Calculated properties

Si3Sb4 (P63/m), +1.5% uniaxial strain along [1-100]
functional: DFT-PBEsol
lattice constant c: 4.322 Å
density: 4.284 g/cm³
mean distance to the nearest neighbour: 2.626 Å
shortest distance from Si to its first shell of neighbours: 2.606 Å
longest distance from Si to its first shell of neighbours: 2.664 Å
mean transverse strain: -0.421 %

rhodochrosite (MnCO3), biaxially strained by -1% in the (10-10) plane
functional: DFT-r2SCAN
lattice constant c: 15.36 Å
density: 3.783 g/cm³
mean distance to the nearest neighbour: 1.466 Å
shortest distance from O to its first shell of neighbours: 1.290 Å
longest distance from O to its first shell of neighbours: 1.291 Å
strain normal to the (10-10) plane: 0.861 %
experiment: unstrained MnCO3 (G0_1 type, R-3c): c = 15.74 Å; unstrained MnCO3 (rhodochrosite, R-3c): density 3.69 g/cm³

SrCd2Sb2 (P-3m1), biaxially strained by +2.25% in the (10-10) plane
functional: DFT-PBE
lattice constant c: 8.072 Å
density: 5.703 g/cm³
mean distance to the nearest neighbour: 3.014 Å
shortest distance from Sb to its first shell of neighbours: 2.912 Å
longest distance from Sb to its first shell of neighbours: 3.459 Å
strain normal to the (10-10) plane: -1.456 %
experiment: unstrained SrCd2Sb2 (P-3m1): a = 4.709, c = 7.822 Å (diffraction)

PtCuGa2 (P4/mmm)
functional: DFT-PBEsol
remark: doubtful
lattice constant c: 5.448 Å